Computed values

Within r²SCAN+D4, zinc blende GaSb in No. 216 (on the lattice of GaBi) is found to have a bulk modulus B of 32 GPa. In the lab, unstrained GaSb (F-43m) shows a bulk modulus of 56.4 GPa (at 298 K, from ultrasonic wave velocities).

Within SevenNet-0 (machine-learned potential), TiMoC in No. 156 is found to have a bulk modulus B of 203 GPa.

Within PBE+D3(BJ), cubic CsPbCl3 in Pm-3m is found to have a bulk modulus B of 24 GPa. In the lab, it shows a bulk modulus of 20.5 GPa (cubic perovskite, 323 K, adiabatic, from single-crystal constants, pulse ultrasonic elastic constants).

RuNiGeSi in No. 6 was studied in MACE-MPA-0 (machine-learned potential), where its bulk modulus B equals 157 GPa.

Within PBE, ordered CdSe0.5Te0.5 in No. 160 is found to have a bulk modulus B of 39 GPa.

SnTi2O6 in No. 5 was studied in SevenNet-l3i5+D3(BJ) (machine-learned potential), where its bulk modulus B equals 9 GPa.

Within PET-MAD-S 1.6 (machine-learned potential), ordered Hf0.5Zr0.5C in No. 123 is found to have a bulk modulus B of 208 GPa.

RuCoPtSi6 in No. 107 was studied in MACE-MPA-0 (machine-learned potential), where its bulk modulus B equals 156 GPa.

Within LDA, CdAlS2Cl in No. 10 is found to have a bulk modulus B of 51 GPa.

Within MACE-MPA-0 (machine-learned potential), Ta2VN3 in No. 189 is found to have a bulk modulus B of 402 GPa.

Within PBEsol, Pb2CGe in No. 115 is found to have a bulk modulus B of 57 GPa.

Cd3In2GeO8 in No. 8 was studied in MACE-MPA-0 (machine-learned potential), where its bulk modulus B equals 113 GPa.

Within MACE-MPA-0 (machine-learned potential), In2GaAlO4 in No. 187 is found to have a bulk modulus B of 131 GPa.

3C-SiC was studied in SevenNet-l3i5 (machine-learned potential), where its bulk modulus B equals 196 GPa. As measured, it has a bulk modulus of 227 GPa (3C, Raman).

NbAs in No. 109 was studied in PBEsol, where its bulk modulus B equals 177 GPa. Experiment gives it a bulk modulus of 180 GPa (tetragonal, high-pressure XRD).

Within PBEsol, AlIn2GaAs2Bi2 in No. 25 is found to have a bulk modulus B of 48 GPa.

Within MACE-MPA-0 (machine-learned potential), rock salt ZrS in No. 225 is found to have a bulk modulus B of 137 GPa.

WCuAl4 in No. 67 was studied in EAM (force field) (remark: doubtful: it relaxed to a cell whose proportions differ from the given one's by over 8%), where its bulk modulus B equals 83 GPa.

Within PET-MAD-S 1.6 (machine-learned potential), fluorite-type CuAl2 in No. 225 is found to have a bulk modulus B of 101 GPa. In the lab, CuAl2 (I4/mcm) shows a bulk modulus of 117 GPa (powder, equation of state fit).

ordered Si0.5Sn0.5 in No. 216 was studied in optB88-vdW, where its bulk modulus B equals 52 GPa.

Cu2ZnZrS4 in No. 121 was studied in PET-OMAD-S (machine-learned potential), where its bulk modulus B equals 82 GPa.

Within LDA, Rb2Na2PBr in No. 99 is found to have a bulk modulus B of 21 GPa.

ZrTiN2I2 in Pmm2 was studied in PET-OMAD-S+D3(BJ) (machine-learned potential), where its bulk modulus B equals 57 GPa.

HfSe2 in No. 194 was studied in PBE+D3(BJ), where its bulk modulus B equals 41 GPa.

Within PET-MAD-S 1.6 (machine-learned potential), Pb6S3SeTe2 in No. 12 is found to have a bulk modulus B of 48 GPa.

Li2Ag4ZnPb in No. 166 was studied in PET-OMat-S (machine-learned potential), where its bulk modulus B equals 58 GPa.

InGa2As3 in No. 44 (at 1 GPa) was studied in GFN1-xTB (tight binding), where its bulk modulus B equals 65 GPa.

LaSnPd2 in P4/mmm was studied in PET-MAD-S 1.6 (machine-learned potential), where its bulk modulus B equals 82 GPa.

Pb2Zr7O16 in No. 148 was studied in MACE-MPA-0 (machine-learned potential), where its bulk modulus B equals 181 GPa.

Within PET-OMAD-S (machine-learned potential), Ca2ZnAs2 in No. 139 (remark: doubtful: the cell is unstable against strain in DFT) is found to have a bulk modulus B of 37 GPa.

rock salt ZrN in No. 225 was studied in LDA, where its bulk modulus B equals 284 GPa. As measured, it has a bulk modulus of 216 GPa (single crystal, from measured single-crystal elastic constants).

B2 ZrCu was studied in EAM (force field), where its bulk modulus B equals 110 GPa. In the lab, ZrCu (amorphous) shows a bulk modulus of 121.5 GPa (ultrasonic velocity).